When AgMnSi2O6 in C2/c is calculated with r2SCAN, the max. atomic spin moment ms is 3.820 μB. When SiWO5 in I4mm (at 3 GPa) is calculated with PBE+SOC, the theoretical energy gap is 1.61 eV. We ran PBE on MnCo2Pd in P4mm (+1% uniaxial strain along [110]) and found that its V/N is 12.9 Å³/atom. We ran GW (G₀W₀@PBE) on Zr3GeO8 in Immm (+2% uniaxial strain along [010]) and found that its theoretical energy gap is 3.45 eV. We ran r2SCAN on CdZnO2 in Cm (-4.5% biaxial strain in the (001) plane, other dimensions held) and found that its mean in-plane stress σ∥ (positive = tensile) is -12.79 GPa. We ran PBEsol on ZnSiN2 in P3m1 and found that its hole effective mass (harmonic mean over directions) is 0.643 m_0. We ran PW91 on Li4AgCl5 in Immm and found that its V/N is 18.3 Å³/atom. We ran rVV10 on GeGa2Se2Te2 in R-3m and found that its calculated density is 5.761 g/cm^3, its mean distance to the closest neighbouring atom is 2.737 Å, its a is 3.941 Å, its cell parameter along the c axis is 40.20 Å and its mean bond length between the Ga site and its 3 nearest neighbours is 2.743 Å. When RbScMnF6 in Imma is calculated with PBE+U, the a is 7.606 Å, the lattice constant b is 7.819 Å and the cell parameter along the c axis is 11.04 Å. We ran bond-order (force field) on Cd3Se2Te in Cmc21 (-1% biaxial strain in the (010) plane) and found that its strain energy is 1.467 meV atom⁻¹ and its mean in-plane stress σ∥ (positive = tensile) is -0.760 GPa. When Ta3VO10 in Pm (at 6 GPa) is calculated with WC, the V/N is 12.4 Å³/atom. When RuCuAl12 in Amm2 (at 10 GPa) is calculated with r2SCAN (remark: without LO-TO splitting), the maximum zone-center phonon frequency (no LO-TO splitting) is 490 cm^-1. When ordered Si0.5Ge0.25Sn0.25 in Cm (+1% uniaxial strain along [100]) is calculated with PBEsol, the longest Si bond length in the first coordination shell is 2.600 Å and the avg. transverse strain εT is -0.295 %. When FeCoPtNi in Pmmm (+0.8% biaxial strain in the (001) plane) is calculated with PBE, the a is 3.670 Å, the lattice constant b is 3.685 Å, the cell parameter along the c axis is 3.712 Å, the calculated density is 12.19 g/cm^3, the mean distance to the closest neighbouring atom is 2.600 Å and the shortest center-to-vertex distance in the Pt coordination polyhedron is 2.600 Å. We ran PBEsol on Hf2ZrNbO8 in Pmm2 (+0.8% biaxial strain in the (001) plane) and found that its theoretical energy gap is 0.00 eV. We ran PBE on MnFe6Pt in Cmmm (at 4.5 GPa) and found that its V/N is 11.9 Å³/atom. We ran HSE06@PBE on α-trisilicon tetranitride (+0.8% biaxial strain in the (11-20) plane) and found that its theoretical minimum direct band gap is 6.182 eV. As measured, unstrained Si3N4 (P31c) has an optical gap of 5.6 eV (powder, diffuse reflectance edge). We ran LAK on BaPd2Bi2 in P4/mmm and found that its mean density of states in a window of roughly ±0.2 eV centred on EF is 0.430 states/eV per atom. We ran SCAN on GaTaSe4 in P2/m and found that its mean density of states in a window of roughly ±0.2 eV centred on EF is 0.241 states/eV per atom. When plumbous chloride in P63mc is calculated with HSEsol, the theoretical minimum direct band gap is 4.035 eV. As measured, PbCl2 (orthorhombic, Pnma) has a band gap of 4.88 eV (298 K). When MoSeTe in R3m is calculated with SevenNet-0+D3(BJ) (machine-learned potential), the C44 is 10.33 GPa and the νH is 0.344. When Ba2TiSnO6 in Pmm2 (+1.2% biaxial strain in the (100) plane) is calculated with rigid-ion Morse (force field) (remark: doubtful), the strain energy is 3.047 meV atom⁻¹ and the mean in-plane stress σ∥ (positive = tensile) is 2.962 GPa. We ran PET-MAD-S 1.6 (machine-learned potential) on ordered K0.4Na0.6F in I4/mmm (remark: without LO-TO splitting) and found that its maximum zone-center phonon frequency (no LO-TO splitting) is 368 cm^-1. When AgTaO3 in Pm-3m (-2% biaxial strain in the (001) plane) is calculated with GW (G₀W₀@PBE), the theoretical minimum direct band gap is 3.616 eV.